{"formula": "intermetallic CrFe2Al", "sg": "No. 216", "xc": "r²SCAN", "net moment [μB/atom]": 1.88, "experiment": "CrFe2Al (Fm-3m): saturation moment per atom 0.3952 μB (2 K, SQUID)"}
{"formula": "C2I6Se", "sg": "No. 11", "case": "at 3 GPa", "xc": "evGW0@r²SCAN", "remark": "doubtful", "theoretical band gap [eV]": 0.24}